First-principles data

| crystal | symmetry | system | functional | remark | result | expt. |
|---|---|---|---|---|---|---|
| B2 ScRh | Pm-3m | - | AM05 | - | lattice parameter a 3.184 Å | a = 3.206 Å (experimental lattice constant quoted from earlier work) |
| cubic ThS | Fm3̄m | - | PBE0 | - | volume per atom 23.0 Å³/atom | volume 22.80 Å³/atom (diffraction) |
| cubic perovskite CoRbF₃ | - | - | revTPSS | - | lattice parameter a 4.137 Å | a = 4.116 Å (perovskite) |
| wolframite-type WFeO₄ | - | - | r²SCAN+U | in its own antiferromagnetic order | magnetic moment 0.00 Bohr magnetons per atom | - |
| dolomite CaMg(CO3)2 | R-3 | - | RPBE | - | formation enthalpy -2.02 eV/atom | formation enthalpy -2328 kJ/mol, or -2.413 eV/atom (dolomite, 298 K) |
| orthorhombic Ga₂CoO₄ | Imma | - | PBEsol+U | on the crystal relaxed again in that, with a U of 3.32 eV on Co | static dielectric constant ε0 11.4 | Ga2CoO4 (spinel, Fd-3m): static permittivity 9.2 |
| B3 BeS | - | at the r2SCAN geometry | DD-r²SCANH | - | theoretical bandgap energy 4.78 eV | band gap 5.5 eV |
| diamond cubic Si | - | - | r²SCAN0 | - | highest phonon frequency as q → 0 including the nonanalytic term 537 1/cm | zone-centre LO phonon 517 cm⁻¹ (298 K) |
| Tl-2212 (Cu₂CaBa₂Tl₂O₈) | - | - | B3LYP | - | theoretical bandgap energy 1.43 eV | - |
| triclinic KSbSe₂ | P1̄ | - | BLYP | - | volume per atom 37.6 Å³/atom | volume 30.48 Å³/atom (diffraction) |
| Si2ON2 | Cmc21 | - | BEEF-vdW | - | isotropic modulus of rigidity 96.6 GPa; isotropic modulus of elasticity E 231 GPa; orientation-averaged Poisson's ratio 0.193; elastic stiffness coefficient c11 300 GPa; elastic stiffness coefficient c12 70.6 GPa; elastic stiffness coefficient c13 46.6 GPa | shear modulus 90.6 GPa (polycrystal, 100% dense, ultrasonic pulse-echo overlap and resonance), Young's modulus 220 GPa (ceramic, hot-pressed), Poisson's ratio 0.2 (ceramic, extrapolated to zero porosity, MgO additive, ultrasonic phase comparison) |
| monoclinic Ta₂K₃AsS₁₁ | Cc | - | r²SCAN-L | - | volume per atom 25.2 Å³/atom | volume 24.22 Å³/atom (100 K, diffraction) |